With vdW-DF2, we obtain for Ba$_{2}$NCl in R$\bar{3}$m (remark: without LO-TO splitting) an ω$_{max}$(Γ) of 348 1/cm. Calculations on Cu$_{2}$BiScSe$_{4}$ in Amm2 with PET-OMAD-S (machine-learned potential) (remark: without LO-TO splitting) yield an ω$_{max}$(Γ) of 296 1/cm. Calculations on Ru9Ir in P-6m2 with PET-OMat-S (machine-learned potential) (remark: without LO-TO splitting) yield an ω$_{max}$(Γ) of 250 1/cm. Calculations on tetragonal CaTiO3 in I4/mcm (-0.75% uniaxial strain along [110]) with DFT-PBEsol (remark: without LO-TO splitting) yield an ω$_{max}$(Γ) of 831 1/cm. Calculations on Co3AlCu3 in Imm2 with PET-OMat-S (machine-learned potential) (remark: without LO-TO splitting) yield an ω$_{max}$(Γ) of 302 1/cm. Calculations on Ge$_{3}$SeTe$_{2}$ in I4/mmm with SevenNet-0 (machine-learned potential) (remark: without LO-TO splitting) yield an ω$_{max}$(Γ) of 120 1/cm. With MACE-MPA-0 (machine-learned potential), we obtain for LaCuGe in P-6m2 (+1.5% biaxial strain in the (0001) plane) (remark: without LO-TO splitting) an ω$_{max}$(Γ) of 169 1/cm. Calculations on Ti$_{2}$Co$_{8}$Zn$_{3}$InGa$_{2}$ in I4/mmm with PET-OMat-S (machine-learned potential) (remark: without LO-TO splitting) yield an ω$_{max}$(Γ) of 293 1/cm. With SevenNet-l3i5 (machine-learned potential), we obtain for TiNi7 in P-6m2 (remark: without LO-TO splitting) an ω$_{max}$(Γ) of 295 1/cm. Calculations on ScPb$_{2}$TaO$_{6}$ in P2$_{1}$/c with MACE-MPA-0+D3(BJ) (machine-learned potential) (remark: without LO-TO splitting) yield an ω$_{max}$(Γ) of 781 1/cm. In experiments on ScPb2TaO6 (Fm-3m), the highest zone-centre phonon is 830 cm⁻¹ (Raman scattering). With MACE-MPA-0 (machine-learned potential), we obtain for NbVRh$_{6}$ in P$\bar{6}$m2 (remark: without LO-TO splitting) an ω$_{max}$(Γ) of 221 1/cm. Calculations on Ba$_{4}$SbO$_{6}$ in R$\bar{3}$c with MACE-MPA-0 (machine-learned potential) (remark: without LO-TO splitting) yield an ω$_{max}$(Γ) of 374 1/cm. Calculations on TiAu2Zn in P4/mmm with SevenNet-l3i5 (machine-learned potential) (remark: without LO-TO splitting) yield an ω$_{max}$(Γ) of 236 1/cm. With DFT-PBEsol, we obtain for wurtzite cadmium(II) sulfide in P6$_{3}$mc (+1% biaxial strain in the (10-10) plane) (remark: without LO-TO splitting) an ω$_{max}$(Γ) of 292 1/cm. As measured, CdS (F-43m) has a highest zone-centre phonon of 246 cm⁻¹ (film, 4.1 nm, 100 K, in situ resonant Raman). Calculations on Sc$_{2}$Fe$_{2}$Al in Immm with PET-OMat-S (machine-learned potential) (remark: without LO-TO splitting) yield an ω$_{max}$(Γ) of 354 1/cm. Calculations on C$_{18}$H$_{10}$Cl$_{2}$N$_{2}$O$_{4}$ in P2$_{1}$/c (at 3 GPa) with rVV10 (remark: without LO-TO splitting) yield an ω$_{max}$(Γ) of 3199 1/cm.